{"compound": "SrRh2SnP", "space_group": "#129", "method": "r²SCAN", "volume [Å³ per atom]": 19}
{"compound": "ZrIrGa4", "space_group": "#63", "method": "r²SCAN", "volume [Å³ per atom]": 17}
{"compound": "BaZrBi2", "space_group": "R-3m", "method": "r2SCAN+rVV10", "volume [Å³ per atom]": 34}
{"compound": "Pt8Si2B", "space_group": "#12", "method": "r²SCAN", "volume [Å³ per atom]": 15}
{"compound": "L21 GdAg2In", "method": "r²SCAN", "volume [Å³ per atom]": 21, "measured": "volume 21.12 Å³/atom (diffraction)"}
{"compound": "Bi6MnSe10", "space_group": "#166", "method": "r2SCAN+rVV10", "volume [Å³ per atom]": 28}
{"compound": "CaAu8Sn3", "space_group": "R3m", "method": "r²SCAN", "volume [Å³ per atom]": 21}
{"compound": "BaAgGe2", "space_group": "#63", "method": "r²SCAN", "volume [Å³ per atom]": 25}